First-principles data

In experiments on Cu2CdSnSe4 (I-42m), the volume is 24.26 Å³/atom (diffraction). At the r2SCAN+D4 level, stannite copper cadmium tin selenide (space group I-42m, #121) shows an atomic volume of 24.2 Å³/atom.
Measurements on InN (P63mc) find a zone-centre LO phonon of 596 cm⁻¹ (wurtzite, A1). According to HSE06, wurtzite indium nitride (remark: the highest of several in any direction) has a long-wavelength LO phonon frequency ω$_{LO}$ of 611 cm⁻¹.
Measurements on Cs2CO3 (P21/c) find a volume of 21.21 Å³/atom (diffraction). At the revPBE+D3 level, Cs2CO3 (space group P21/c) shows an atomic volume of 22.4 Å³/atom.
As measured, Sc2Co (I4/mcm) has a volume of 19.04 Å³/atom (diffraction). At the HSE06 level, Sc2Co (space group I4/mcm) shows an atomic volume of 20.2 Å³/atom.
At the OFR2 level, Ti$_{2}$GaN (space group P6$_{3}$/mmc, #194) shows a formation energy of -1.32 eV atom⁻¹.
When Ni2MnGa (Fm-3m) is measured, the ordered moment is 0.24 μB (L2_1, for Ni, extrapolated to 0 K, polarised neutron scattering) and the ordered moment is 2.74 μB (L2_1, for Mn, extrapolated to 0 K, polarised neutron scattering). At the PBEsol level, cubic Heusler Ni$_{2}$MnGa shows a local spin moment on Ni of 0.37 μ_B and a local spin moment on Mn of 3.19 μ_B.
In experiments on MnSi (P213), the band gap is 0 eV (a metal, no gap). At the r2SCAN+D4 level, B20 manganese monosilicide shows a calculated band gap E$_{g}$ of 0.00 eV.
At the rev-vdW-DF2 level, NbCo$_{3}$ (space group P6$_{3}$mc, #186) shows an atomic volume of 12.1 Å³/atom.
As measured, PbMoO4 (I41/a) has a = 5.432 Å (tetragonal). At the PBE0 level, scheelite-type lead molybdate shows a cell parameter a of 5.466 Å and a lattice parameter c of 12.157 Å.
As measured, Bi2Fe4O9 (Pbam) has a volume of 13.34 Å³/atom (diffraction). According to optB88-vdW, Bi$_{2}$Fe$_{4}$O$_{9}$ (space group Pbam, #55) has an atomic volume of 13.6 Å³/atom.
Experiment gives AlAs (F-43m) a volume of 22.67 Å³/atom (diffraction). According to PBE, zinc-blende AlAs (space group F-43m) has an atomic volume of 23.5 Å³/atom.
According to HISS, iseite (Mn$_{2}$Mo$_{3}$O$_{8}$) (on the r2SCAN+U structure) has a calculated smallest direct gap of 3.29 eV.
Measurements on LiBr (Fm-3m) find a = 5.501 Å (NaCl structure, 299 K). At the r²SCAN level, B1 lithium bromide shows a cell parameter a of 5.480 Å.
Experiment gives Pd (Fm-3m) a = 3.89 Å (fcc). According to r2SCAN0, fcc palladium has a cell parameter a of 3.898 Å.
At the rVV10 level, α-MnMoO4 (space group C2/m) (remark: in its own antiferromagnetic order) shows a net magnetic moment μ of 0.00 Bohr magnetons per atom.
According to r²SCAN, jadarite NaLiHSiB$_{3}$O$_{8}$ has a C33 of 135 GPa, a C44 of 34.4 GPa and a C66 of 30.6 GPa.
In experiments on MnF2 (P42/mnm), the volume is 13.11 Å³/atom (diffraction). According to vdW-DF-cx, rutile manganese(II) fluoride has an atomic volume of 13.1 Å³/atom.
Measurements on Ta2Al (P42/mnm) find a = 9.828, c = 5.232 Å (Nb2Al type). According to PBEsol, sigma-Ta2Al (space group P42/mnm) has a cell parameter a of 9.849 Å and a lattice parameter c of 5.164 Å.
At the r²SCAN level, monoclinic aluminum molybdate (on the r2SCAN+rVV10 structure) shows an electronic contribution to the dielectric constant of 3.15.
At the vdW-DF2 level, ilmenite sodium bismuthate shows a calculated smallest direct gap of 0.83 eV.
Measurements on KI (Fm-3m) find a shear modulus of 6.21 GPa, a Young's modulus of 14 GPa, a Poisson's ratio of 0.29 (polycrystal, 298 K), a C11 of 27 GPa (single crystal, 298 K) and a C12 of 4.3 GPa (rocksalt). At the r2SCAN+D3 level, B1 potassium iodide shows an isotropic modulus of rigidity of 7.11 GPa, a Young's modulus (isotropic average) of 18.2 GPa, an isotropic Poisson's ratio of 0.278, a C11 of 34.9 GPa, a C12 of 3.0 GPa and a C13 of 3.0 GPa.
At the BLYP level, CsOs$_{2}$O$_{6}$ (space group Fd-3m, #227) shows an atomic volume of 15.4 Å³/atom.
At the PBE0 level, GdCOB (Ca$_{4}$GdO(BO$_{3}$)$_{3}$) (space group Cm, #8) shows a bulk modulus of 104 GPa.
According to LDA, L12 TaRh$_{3}$ (space group Pm-3m, #221) has a net magnetic moment μ of 0.00 Bohr magnetons per atom.
At the HSE06 level, wurtzite copper hydride shows a C33 of 154 GPa, a C44 of 39.7 GPa and a C66 of 36.8 GPa.
According to MS2, K$_{2}$Mn(SO$_{4}$)$_{2}$·2H$_{2}$O (space group P-1, #2) has a local spin moment on Mn of 4.24 μ_B.
Experimentally, BAs (F-43m) has a band gap of 1.82 eV (cubic (zinc blende), single crystal, 300 K, UV-visible absorption). At the r2SCAN0 level, cubic boron arsenide shows a calculated band gap E$_{g}$ of 2.57 eV.
In experiments on Li2ZnGe (F-43m), the volume is 14.28 Å³/atom (diffraction). According to MS2, Li$_{2}$ZnGe (space group F-43m, #216) has an atomic volume of 13.9 Å³/atom.
At the rVV10 level, full-Heusler Ni$_{2}$TiSn shows a net magnetic moment μ of 0.00 Bohr magnetons per atom.
In experiments on Ga2Se3 (phase not stated), the formation enthalpy is -406 kJ/mol (298 K, emf cell). At the optB88-vdW level, β-gallium(III) selenide shows a formation energy of -0.58 eV atom⁻¹.
At the optB88-vdW level, vulcanite copper monotelluride (space group Pmmn, #59) shows a longitudinal acoustic velocity (v$_{L}$) of 2.62 km/s, a v$_{T}$ of 1.46 km/s and a θ$_{D}$ of 164 K.
Measurements on FeBr2 (P-3m1) find an ordered moment of 4.2 μB (for Fe, 4.2 K). At the HSE06 level, iron(II) bromide (FeBr$_{2}$) (space group P-3m1, #164) shows a local spin moment on Fe of 3.64 μ_B.